Computed values

Crystal	Space group	System	Theory	Remark	Result	expt.
Ga2Ag2ScSr	P-3m1, no. 164	-	SevenNet-l3i5 (machine-learned potential)	-	bulk modulus 53 GPa	-
SrZn7O8	P3m1	-	MS0	doubtful: it includes the strain energy of another functional's geometry	enthalpy of formation -1.62 eV per atom	-
BaRhCoSnSi	Imm2	-	DFT-LDA	-	theoretical bandgap 0.00 eV	-
Bi2NiBa	Cmcm, no. 63	-	optPBE-vdW	-	theoretical bandgap 0.00 eV	-
Cd4PbS3Te2	Cm	-	GGA-PBEsol	-	electron effective mass 0.38 m₀	-
In4Te2SeS	R3m	+1.5% biaxial strain in the (0001) plane	vdW-DF3-opt1	-	E_strain 2.441 meV per atom; average in-plane stress (tensile positive) 0.873 GPa	-
BiPtMgLi	F-43m, no. 216	-	BLYP	without LO-TO splitting	highest Γ-point phonon frequency 286 cm-1	-
RuWO5	Amm2	+1.5% biaxial strain in the (100) plane, other dimensions held	r²SCAN	-	density of states within about 0.2 eV of the Fermi energy 0.230 states/eV per atom; E_strain 8.466 meV per atom; average in-plane stress (tensile positive) 7.168 GPa	-
SnCs2I6 double perovskite	-	-	DD-RSH-CAM	-	theoretical bandgap 1.77 eV	-
Mg6GeO8	Fm-3m, no. 225	-0.8% biaxial strain in the (001) plane	r²SCAN	-	electron effective mass 0.38 m₀	-
Al2Ag3Co2	C2/m, no. 12	-	r²SCAN	-	density of states within about 0.2 eV of the Fermi energy 0.538 states/eV per atom	-
C2H7N3S2	P-1, no. 2	-	HSE06+D3(BJ)	-	theoretical bandgap 2.58 eV	-
C10H8Br2Cl2N2Pt	P-1, no. 2	at 2 GPa	HSE06+D3(BJ)	without LO-TO splitting	highest Γ-point phonon frequency 3255 cm-1	-
TiSn3Te8	C2/m, no. 12	-	r2SCAN+rVV10	doubtful: it includes the strain energy of another functional's geometry	enthalpy of formation -0.28 eV per atom	-
Al3Se3S	R-3m, no. 166	-	HSE	-	theoretical bandgap 0.00 eV	-
Ni7FeB4	Cmm2, no. 35	+4.5% shear strain between [001] and [010]	OFR2	-	density of states within about 0.4 eV of the Fermi energy 0.680 states/eV per atom; spin polarisation near the Fermi level -12.83 %; largest atomic spin magnetic moment 1.939 μ_B	-
B3N2P	Fmm2, no. 42	-	r2SCAN+D3(BJ)	-	V/N 11.5 Å3/atom	-
Zr4N3	Cmmm, no. 65	+2.4% biaxial strain in the (001) plane	PET-OMAD-S (machine-learned potential)	-	E_strain 16.95 meV per atom; average in-plane stress (tensile positive) 8.352 GPa	-
PbCdSnTe3	P3m1	-	r²SCAN	-	V/N 31.7 Å3/atom	-
C5H3I2N	Fmm2	at 3 GPa	r2SCAN+D3(BJ)	-	V/N 13.7 Å3/atom	C5H3I2N (Fmm2) at ambient pressure: volume = 16.30 Å³/atom (148 K, diffraction)
In6AsSb5	Pmm2, no. 25	-	r²SCAN	-	cell parameter a 4.585 Å; b-axis length 13.78 Å; c-axis length 6.469 Å; mass density 5.577 g/cm³; avg. NN distance rNN 2.776 Å	-
Ti2V3Se7Te3	P3m1, no. 156	-	r2SCAN+rVV10	-	V/N 22.8 Å3/atom	-
SrCa2Sc4O9	R32	-	evGW0@r2SCAN	-	theoretical bandgap 6.20 eV	-
Ga4Pb4GeS12	P-421c, no. 114	+3.6% biaxial strain in the (001) plane, other dimensions held	GGA-PBEsol	without LO-TO splitting	highest Γ-point phonon frequency 375 cm-1	-